First-principles data

Ba2LaCu2AuO7 [Pmmm] / r2SCAN / density: 7.54 g/cm³ / energy above competing phases: 19 meV/atom / cohesive energy: 4.97 eV/atom / states at Fermi level: 0.12 per eV per atom
TlCuTe [P4/nmm] / r²SCAN+rVV10 / formation energy: -0.2 eV per atom
tetragonal CsFe2F7 [P4/mmm] / r²SCAN+U fit to orders / magnon bandwidth by the fit to orders: 53 meV / Curie-Weiss temperature by the fit to orders: -539 K / magnon speed by the fit to orders: 20.3 km/s / mean-field Néel temperature by the fit to orders: 517 K
orthorhombic GeNCl [Pmmn] / r²SCAN+D4 / density: 4.23 g/cm³ / energy above competing phases: 264 meV/atom
cubic Ni21Be2B6 [Fm-3m] / r2SCAN (remark: the magnetic order is undecided) / net magnetic moment: 0.1 μB per atom
MnPtGe [Pnma] / r2SCAN / net magnetic moment: 0.0 μB per atom [experiment: MnPtGe (P-62c): saturation moment per atom = 1.1 μB (powder, 1.8 K, SQUID magnetometry)]
trigonal Nb3SeBr7 [P3m1] / r²SCAN+rVV10 / net magnetic moment: 0.0 μB per atom
tetragonal Ce3B12N2 [I4/mmm] / r2SCAN / net magnetic moment: 0.2 μB per atom
LiAgIn2Te4 [Pc] / r2SCAN / net magnetic moment: 0.0 μB per atom
Rb2S2 [Immm] / G0W0 with the Bethe-Salpeter equation (from r²SCAN) / energy of the lowest direct exciton by G0W0 and the Bethe-Salpeter equation: 2.74 eV / computed binding energy of the exciton that the optical gap counts: 1.68 eV
PrPt2 [Fd-3m] / r2SCAN / density: 14.96 g/cm³ / energy above competing phases: -53 meV/atom / states at Fermi level: 0.26 per eV per atom
tetragonal rubidium indium diselenide [I4/mcm] / r²SCAN+rVV10 / volume: 30 Å³ per atom [experiment: RbInSe2 (C2/c): volume = 32.77 Å³/atom (diffraction)]
tetragonal GdReO4I2 [I-4m2] / r²SCAN+rVV10 / formation energy: -2.0 eV per atom
Li2ZnGeSe4 [I-4], start: HSE06 / GW (G0W0 from HSE06) / computed band gap: 3.7 eV [experiment: Li2ZnGeSe4 (monoclinic, Pc): band gap = 1.86 eV]
Fe4Al3CrO12 [R3] / r²SCAN+U / density: 4.79 g/cm³
MnIr2Zn [Fm-3m] / r2SCAN / density: 15.43 g/cm³ / cohesive energy: 5.08 eV/atom / states at Fermi level: 0.529 per eV per atom
cubic NaMo2F7 [Fm-3m] / r²SCAN+U / computed least direct gap: 2.07 eV
orthorhombic Fe2CoPdN [Pmma] / r2SCAN / volume: 11 Å³ per atom
HP-LaPtSn / r2SCAN / shear modulus: 47 GPa / Young's modulus: 122 GPa
orthorhombic Sr4AsS2 [Cmmm] / r²SCAN+rVV10 / density: 3.53 g/cm³ / energy above competing phases: 92 meV/atom / cohesive energy: 4.24 eV/atom
orthorhombic CoMnO2 [Pna2_1] / r²SCAN+U+rVV10 / density: 4.85 g/cm³ / energy above competing phases: 40 meV/atom
monoclinic Ca2RhNbO6 [P2_1/c] / r2SCAN / formation energy: -2.7 eV per atom
triclinic Na2Cu2Si4O11 [P-1] / r2SCAN / volume: 14 Å³ per atom [experiment: volume = 13.62 Å³/atom (298 K, diffraction)]
rhombohedral BiCuS2 [R-3m] / r2SCAN / net magnetic moment: 0.0 μB per atom
Pb2SnC12F6 [P1] / r²SCAN+rVV10 / volume: 12 Å³ per atom
hexagonal Lu3Pt5Al [P-62m] / PBE / density: 15.06 g/cm³ / energy above competing phases: 10 meV/atom / cohesive energy: 6.03 eV/atom / states at Fermi level: 0.57 per eV per atom
tetragonal PaAs2 [P4/nmm] / r2SCAN / volume: 22 Å³ per atom [experiment: volume = 21.33 Å³/atom (diffraction)]
Y3Sn [I-4] / r2SCAN / largest atomic moment: 0.44 μB / magnetisation: 0.27 T / size of the spin polarisation at Fermi level: 50 % / lead of parallel spins over the best other order: 25 meV per magnetic atom
monoclinic Y2NiRuO6 [P2_1/c] / r²SCAN+U / formation energy: -2.6 eV per atom
cubic sodium aluminum hexahydride [Fm-3m] / HSE06 / net magnetic moment: 0.0 μB per atom
NiCuAl3 [P3m1] / r2SCAN / density: 4.82 g/cm³ / energy above competing phases: -10 meV/atom / cohesive energy: 4.32 eV/atom / states at Fermi level: 0.19 per eV per atom
cubic Ru3Sn [Pm-3n] / r2SCAN / largest atomic moment: 1.21 μB / magnetisation: 0.69 T / size of the spin polarisation at Fermi level: 2 % / lead of parallel spins over the best other order: 31 meV per magnetic atom